Formula  Symmetry  measured  Method  Result
VCrAl2O6  R3  -  r2SCAN+U  calculated band gap 1.58 eV
α-manganese(II,III) oxide  -  -  r2SCANh  band gap by r2SCANh 2.18 eV; excess of the least direct gap over the band gap by r2SCANh 0.02 eV
SnPdLaGe2  P4mm  -  GGA-PBEsol  net magnetic moment 0.00 μB per atom
SnZnTi6  P-6m2  -  r²SCAN  shear modulus 52.8 GPa; Young's modulus 137 GPa
HgMgSiS4  I-4  -  r2SCAN+rVV10  volume 22.2 Å³ per atom
LiYbSi2O6  C2/c  -  GGA-PBEsol  PBEsol gap of the bands other than f, at the valence in the Hubbard-I limit 5.2 eV
Fe3MnSi  R3m  -  r²SCAN  net magnetic moment 1.92 μB per atom
Rh12Te5  I4/m  -  r²SCAN  formation energy -0.12 eV per atom
Dy2CaBaSe4S  Cmcm  -  GGA-PBE  density 5.57 g/cm³
Ni4Fe3As4  P4mm  -  r²SCAN  net magnetic moment 0.23 μB per atom
In2P2O7  R-3  In2P2O7 (P21/c): volume = 14.54 Å³/atom (diffraction)  r2SCAN+U  volume 18.6 Å³ per atom
AgRuF7  Cm  -  r²SCAN  largest atomic moment 1.54 μB; magnetisation 0.00 T; lead of parallel spins over the best other order -2 meV per magnetic atom